First-principles data

- AgAlS2 (No. 156): SOGGA volume 17.6 Å³/atom [observed: volume 18.14 Å³/atom (diffraction)]
- Au3In (Pmmn), +1.5% biaxial strain in the (001) plane, other dimensions held: HSE06 hybrid DFT calculated band gap 0.00 eV